{"compound": "AlB2", "space_group": "P6/mmm, No. 191", "system": "uniaxial strain ε = +0.5% along [0001]", "method": "r²SCAN", "softest optical mode frequency at q = 0 (negative if unstable) [cm⁻¹]": 296.6}
{"compound": "B2 CoAl", "system": "+1.5% [001]/[110] shear strain", "method": "r²SCAN", "softest optical mode frequency at q = 0 (negative if unstable) [cm⁻¹]": 337.4}
{"compound": "ordered Mg0.25Cd0.75S0.75Se0.25", "space_group": "P3m1, No. 156", "method": "r²SCAN", "softest optical mode frequency at q = 0 (negative if unstable) [cm⁻¹]": 32.46, "mean high-frequency relative permittivity": 5.139, "directionally averaged long-wavelength refractive index": 2.267}
{"compound": "GePb3C3Sn", "space_group": "Pmm2", "method": "r2SCAN+rVV10", "softest optical mode frequency at q = 0 (negative if unstable) [cm⁻¹]": 40.28}
{"compound": "CuHg2GaTe3S", "space_group": "Cm, No. 8", "system": "+3.6% biaxial strain in (001), no Poisson relaxation", "method": "PBEsol", "softest optical mode frequency at q = 0 (negative if unstable) [cm⁻¹]": 32.03}
{"compound": "TaNbCo3Cu", "space_group": "R3m, No. 160", "method": "HSE06", "softest optical mode frequency at q = 0 (negative if unstable) [cm⁻¹]": -51.92}
{"compound": "AcAgOSe", "space_group": "P4/nmm, No. 129", "method": "LDA", "softest optical mode frequency at q = 0 (negative if unstable) [cm⁻¹]": 50.07}
{"compound": "ordered Ga0.8Al0.2N", "space_group": "I-4, No. 82", "method": "PBEsol", "softest optical mode frequency at q = 0 (negative if unstable) [cm⁻¹]": 191.5, "mean high-frequency relative permittivity": 5.631, "isotropic average of the lattice thermal conductivity tensor at 300 K [W m⁻¹ K⁻¹]": 108.7, "300 K lattice thermal conductivity (LTC) transverse to the c axis [W m⁻¹ K⁻¹]": 111.4, "lattice thermal conductivity in the c direction at 300 K [W m⁻¹ K⁻¹]": 103.3, "mean phonon thermal conductivity κph at 300 K, excluding phonon-isotope scattering [W m⁻¹ K⁻¹]": 116.9, "experiment": "Ga0.8Al0.2N (alloy, P63mc): electronic permittivity 4.77 (film, in the basal plane, room-temperature infrared reflectance fit)"}
{"compound": "ScPt5Si", "space_group": "P4/mmm, No. 123", "method": "MACE-MPA-0 (machine-learned potential)", "softest optical mode frequency at q = 0 (negative if unstable) [cm⁻¹]": 74.86}
{"compound": "Ba3Sc4O9", "space_group": "R-3m, No. 166", "method": "r²SCAN", "softest optical mode frequency at q = 0 (negative if unstable) [cm⁻¹]": -58.81, "mean high-frequency relative permittivity": 4.330, "directionally averaged long-wavelength refractive index": 2.081, "linear birefringence (e-ray index minus o-ray index)": 0.060}
{"compound": "TiV2Sn", "space_group": "Ama2", "method": "SevenNet-0 (machine-learned potential)", "softest optical mode frequency at q = 0 (negative if unstable) [cm⁻¹]": 58.99}
{"compound": "PdAu2AgIn", "space_group": "P3m1", "method": "PBEsol", "softest optical mode frequency at q = 0 (negative if unstable) [cm⁻¹]": 67.64}
{"compound": "In2CdF4", "space_group": "I4/mmm, No. 139", "method": "LDA", "softest optical mode frequency at q = 0 (negative if unstable) [cm⁻¹]": 62.44}
{"compound": "CuGaSiSe4", "space_group": "I-4, No. 82", "method": "PBEsol", "softest optical mode frequency at q = 0 (negative if unstable) [cm⁻¹]": 72.59, "mean high-frequency relative permittivity": 8.934, "isotropic average of the lattice thermal conductivity tensor at 300 K [W m⁻¹ K⁻¹]": 7.019, "300 K lattice thermal conductivity (LTC) transverse to the c axis [W m⁻¹ K⁻¹]": 6.117, "lattice thermal conductivity in the c direction at 300 K [W m⁻¹ K⁻¹]": 8.823, "mean phonon thermal conductivity κph at 300 K, excluding phonon-isotope scattering [W m⁻¹ K⁻¹]": 7.162}
{"compound": "Pb6S3SeTe2", "space_group": "C2/m, No. 12", "system": "+5.4% [010]/[100] shear strain", "method": "r²SCAN", "softest optical mode frequency at q = 0 (negative if unstable) [cm⁻¹]": -52.05}
{"compound": "Zn2AlBiO6", "space_group": "R3, No. 146", "method": "PBEsol", "softest optical mode frequency at q = 0 (negative if unstable) [cm⁻¹]": 118.8}